{"formula": "MnFe3", "sg": "C2/m", "xc": "r2SCAN", "volume [Å³/atom]": 10}
{"formula": "cubic barium metatitanate", "case": "+2% biaxial strain in the (111) plane", "xc": "MACE-MPA-0+D3(BJ) (machine-learned potential)", "volume [Å³/atom]": 13, "observed": "unstrained BaTiO3 (Pm-3m): volume 13.14 Å³/atom (298 K, diffraction)"}
{"formula": "MgAlCH", "sg": "P4/mmm", "case": "-1.5% uniaxial strain along [110]", "xc": "PBE+D3", "volume [Å³/atom]": 10}
{"formula": "LuGaPAs", "sg": "Pmm2", "case": "-1.6% biaxial strain in the (010) plane", "xc": "PET-OMat-S (machine-learned potential)", "volume [Å³/atom]": 26}
{"formula": "cubic perovskite strontium tin oxide", "case": "at 4 GPa", "xc": "PBEsol", "volume [Å³/atom]": 13, "observed": "SrSnO3 (Pnma) at ambient pressure: volume 13.13 Å³/atom (diffraction)"}
{"formula": "orthorhombic ferrous disulfide", "xc": "PET-OMat-S (machine-learned potential)", "volume [Å³/atom]": 14, "observed": "volume 13.61 Å³/atom (diffraction)"}
{"formula": "Sr2RuNbO6", "sg": "I4/m", "case": "-1.6% biaxial strain in the (001) plane", "xc": "MACE-MPA-0 (machine-learned potential)", "volume [Å³/atom]": 13}
{"formula": "Cu4ScGa3O8", "sg": "P-3m1", "xc": "SevenNet-l3i5 (machine-learned potential)", "volume [Å³/atom]": 12}
{"formula": "t-tellurium", "case": "at 1.5 GPa", "xc": "PBE+rVV10L", "volume [Å³/atom]": 32, "observed": "Te (P3121) at ambient pressure: volume 33.99 Å³/atom (diffraction)"}
{"formula": "RuCoNi", "sg": "P2_1/m", "case": "+0.5% biaxial strain in the (100) plane", "xc": "CHGNet 0.3.0 (machine-learned potential)", "volume [Å³/atom]": 12}
{"formula": "ZrTaCN", "sg": "P4/mmm", "xc": "PBEsol", "volume [Å³/atom]": 11}
{"formula": "Nb4As3P", "sg": "C2", "xc": "r2SCAN", "volume [Å³/atom]": 17}
{"formula": "LaPd2Ge2", "sg": "I4/mmm", "case": "-1.5% uniaxial strain along [001]", "xc": "r2SCAN", "volume [Å³/atom]": 19}
{"formula": "HfSn3O8", "sg": "C2/m", "xc": "PET-OMat-S (machine-learned potential)", "volume [Å³/atom]": 13}
{"formula": "CdCoO2", "sg": "R-3m", "case": "+1.2% biaxial strain in the (0001) plane", "xc": "PET-OMat-S (machine-learned potential)", "volume [Å³/atom]": 12}
{"formula": "SnSiTe", "sg": "P4/nmm", "xc": "rVV10", "volume [Å³/atom]": 27}
{"formula": "CuZr2", "sg": "I4/mmm", "xc": "LDA", "volume [Å³/atom]": 18, "observed": "volume 19.33 Å³/atom (diffraction)"}
{"formula": "LaLuY2O6", "sg": "P3m1", "xc": "SevenNet-l3i5 (machine-learned potential)", "volume [Å³/atom]": 14}
{"formula": "LiF", "sg": "Fm-3m", "xc": "PBE", "volume [Å³/atom]": 9, "observed": "volume 8.17 Å³/atom (diffraction)"}
{"formula": "La3NbO7", "sg": "Cmcm", "xc": "PET-OMat-S+D3(BJ) (machine-learned potential)", "volume [Å³/atom]": 15, "observed": "volume 15.01 Å³/atom (diffraction)"}
{"formula": "Sn2SSe", "sg": "R-3m", "xc": "r2SCAN", "volume [Å³/atom]": 26}
{"formula": "In7GaAs8", "sg": "Pmm2", "xc": "PET-OMAD-S (machine-learned potential)", "volume [Å³/atom]": 28}
{"formula": "InGaPAs", "sg": "P-4m2", "case": "-1.2% biaxial strain in the (110) plane", "xc": "GFN1-xTB (tight binding)", "volume [Å³/atom]": 24}
{"formula": "CdHgZn2Te4", "sg": "Cm", "case": "+2% uniaxial strain along [010]", "xc": "PBE", "volume [Å³/atom]": 33}